DFT results

According to r2SCAN+rVV10, Ca2SnAs2 (P4/mbm) has a distance between the nearest calcium and arsenic atoms of 2.91 Å and a distance between the nearest tin and arsenic atoms of 2.92 Å.
According to r2SCAN, Ga₂In₃Zn₉ (Immm) has a L* value of 95, a CIE 1976 a* coordinate of 1, a CIELAB yellow-blue coordinate b* of -1 and a C* of 2.
At the r2SCAN level, Zn₂Ni₂MgLa (P3̄m1) shows an optical absorption per unit volume of a small spherical particle in water between 400 and 700 nm of 20 μm²/μm³ and an optical absorption per unit volume of a small spherical particle in water between 700 and 1350 nm of 4.5 μm²/μm³.
According to r2SCAN+rVV10, SnGe2Cl6 (C2/c) has a ΔH_f of -1.01 eV atom⁻¹.
At the r2SCAN+rVV10 level, Bi₄Au₃CaBa₂ (P4̄m2) shows a reflectance at 450 nm of 46 %, a reflectance at 550 nm of 43 %, a reflectance at 633 nm of 44 % and a reflectance at 650 nm of 44 %.
According to HSE06, CuRhNa₂H₆ (P3̄m1) has a theoretical band gap of 1.75 eV.
At the r2SCAN level, Co2PdPt9 (P4/mmm) shows a theoretical band gap of 0.00 eV.
At the r2SCAN level, AuP (Imma) shows a B/G ratio of 2.09, a compressional wave velocity of 3.11 km s⁻¹, a shear-wave speed c_s of 1.68 km s⁻¹, a Debye sound velocity v_D of 1.87 km s⁻¹, a Θ_D of 197 K and an amorphous limit of the lattice thermal conductivity of 0.45 W/(m·K).
At the r2SCAN level, Ga₉In₂Mg (P4/mmm) shows an ε_2 at 3 eV excluding the intraband (Drude) term of 6.8 and an ε_2 at 5 eV excluding the intraband (Drude) term of 1.7.
At the r2SCAN level, Ga₃MgSr₂Ge₄ (P4̄m2) shows an optical absorption per unit volume of a small spherical particle in water between 400 and 700 nm of 11 μm²/μm³ and an optical absorption per unit volume of a small spherical particle in water between 700 and 1350 nm of 5.6 μm²/μm³.
At the r2SCAN level, Sn₄Pt₃RhSr₂ (P4̄m2) shows a reflectance at 450 nm of 48 %, a reflectance at 550 nm of 60 %, a reflectance at 633 nm of 65 % and a reflectance at 650 nm of 66 %.
At the r2SCAN+rVV10 level, C₃H₁₃Cl₂N₃OPt (P1̄) shows a cell volume per atom of 9.7 A^3/atom. When it is measured, the volume is 10.12 Å³/atom (200 K, diffraction).
At the r2SCAN level, Cm3AsS5Cl2 (Cc) shows a mean net Bader charge per curium atom of 1.94 e, a ⟨q_Bader⟩(As) of 0.82 e, a ⟨q_Bader⟩(S) of -1.03 e and a ⟨q_Bader⟩(Cl) of -0.74 e.
According to r2SCAN+U+rVV10 shifted to the HSE06 gap, saltonseaite (K3NaMnCl6) (R-3c) has a direct absorption onset at α = 1 μm⁻¹ of 6.37 eV, a theoretical energy difference ΔE (absorption onset minus band gap) of 0.87 eV, a direct absorption onset at α = 10 μm⁻¹ of 6.80 eV, a 589 nm absorption coefficient due to k-conserving transitions of 0.00 per μm and a photovoltaic efficiency limit of a 0.5 μm film from direct optical transitions of 0.0 %.
According to r2SCAN, GaPdSb (F4̄3m) has a shear modulus of 15.4 GPa, an E of 44.0 GPa, a Poisson coefficient of 0.43, a density ρ of 8.07 g cm⁻³, a bulk modulus of 98.9 GPa and a universal anisotropy of 0.03.
At the r2SCAN level, PbMgPuO6 (P-31c) shows a N(E_F) including spin-orbit coupling of 0.22 per eV per atom.
According to r2SCAN, InAu₆Cu₅ (P2/m) has a real part of the dielectric function at 633 nm of -11 and an imaginary permittivity ε″ at 633 nm of 5.2.
At the r2SCAN level, Ga₄Ag₅Ba₂ (C2/m) shows an unscreened Drude plasma frequency ħω_p of 3.19 eV, a smallest eigenvalue of the unscreened plasma frequency tensor of 2.85 eV, a lowest bulk plasmon energy of 9.68 eV, a localised surface plasmon Q factor (−ε_1/ε_2) for 633 nm light of 0.15, a solar-weighted absorptance of an optically thick sample of 41 % and a visible light transmission (VLT) through a 10 nm film of 26 %.
At the r2SCAN level, Mn₂CaSi₂C (P4/mmm) shows a bulk resistivity times mean free path along the axis where the product is largest of 56.0 ×10⁻¹⁶ Ω m².
At the r2SCAN+rVV10 level, FrHCl₂ (Immm) shows an electron density-of-states effective mass of 0.44 m0, an effective density of states for electrons at room temperature of 7.2e+18 cm⁻³, a spacing of the two lowest CBs of 1.44 eV, an effective mass of holes of 1.7 m0, a m_dh* of 13 m0 and a hole effective density of states (Nv) at room temperature of 1.2e+21 cm⁻³.
At the HSE06 level, AgLi₂AsO₄ (I4̄2m) shows a theoretical band gap of 3.16 eV.
At the r2SCAN level, Ga₂InRh₃ (P4/mmm) shows a cell volume per atom of 14.5 A^3/atom.
According to r2SCAN+U, RbNb3VCl11 (Pnma) has an electron effective mass along b of 29 m0 and an electron effective mass along a of 40 m0.
According to r2SCAN, ZrPt2In7 (I4/mmm) has a V_zz at the Zr nucleus of -2.15 ×10²¹ V/m², an EFG asymmetry parameter η at the Zr site of 0.00, an absolute value of eQV_zz/h at the zirconium nucleus of 9.17 MHz and a highest-frequency Zr NQR line of 2.75 MHz.
At the r2SCAN level, Pt₂CaGe₂ (P4/nmm) (remark: elastically unstable) shows a density ρ of 10.2 g cm⁻³.
At the r2SCAN level, Zn₄Cu₄Sr (I4/m) shows a bulk resistivity times mean free path along the axis where the product is largest of 15.0 ×10⁻¹⁶ Ω m².
At the r2SCAN level, Al₄Ni₅Mg (P4/mmm) shows a 3d-projected electron count per Ni site in the occupied bands of 9.0, a nickel 3d band centre (filled states only, Fermi level at zero) of -2.26 eV, a 3p-projected electron count per Al site in the occupied bands of 2.5 and an aluminum 3p band centre (filled states only, Fermi level at zero) of -4.46 eV.
According to HSE06, TiRhCoSe₄ (Cm) has a theoretical minimum direct energy gap of 0.77 eV.
According to r2SCAN, CoMnScC₂ (I4̄m2) has a V_zz at the C nucleus of 2.09 ×10²¹ V/m² and an EFG asymmetry parameter η at the C site of 0.57.
At the r2SCAN+U shifted to the HSE06 gap level, V₄P₇O₂₄ (P1̄) shows a static refractive index n(0) of 1.85, a high-frequency relative permittivity of 3.42, a refractive index at 589 nm of 1.36, a birefringence in the long-wavelength limit of 0.226, a birefringence Δn at 589 nm of 0.514 and a direct absorption onset at α = 1 μm⁻¹ of 1.52 eV.
According to r2SCAN shifted to the HSE06 gap, FeMoGe (F4̄3m) has a static refractive index n(0) of 5.25, a high-frequency relative permittivity of 27.6, a refractive index at 589 nm of 8.51, a direct absorption onset at α = 1 μm⁻¹ of 1.33 eV, a theoretical energy difference ΔE (absorption onset minus band gap) of 0.78 eV and a direct absorption onset at α = 10 μm⁻¹ of 1.69 eV.
According to r2SCAN+rVV10, SrBaAs₆ (Cm) has a 11 component of the elastic stiffness tensor in Voigt notation of 81.1 GPa, a 12 component of the elastic stiffness tensor in Voigt notation of 27.7 GPa, a 13 component of the elastic stiffness tensor in Voigt notation of 31.2 GPa, a 22 component of the elastic stiffness tensor in Voigt notation of 88.2 GPa, a 23 component of the elastic stiffness tensor in Voigt notation of 17.9 GPa and a 33 component of the elastic stiffness tensor in Voigt notation of 71.1 GPa.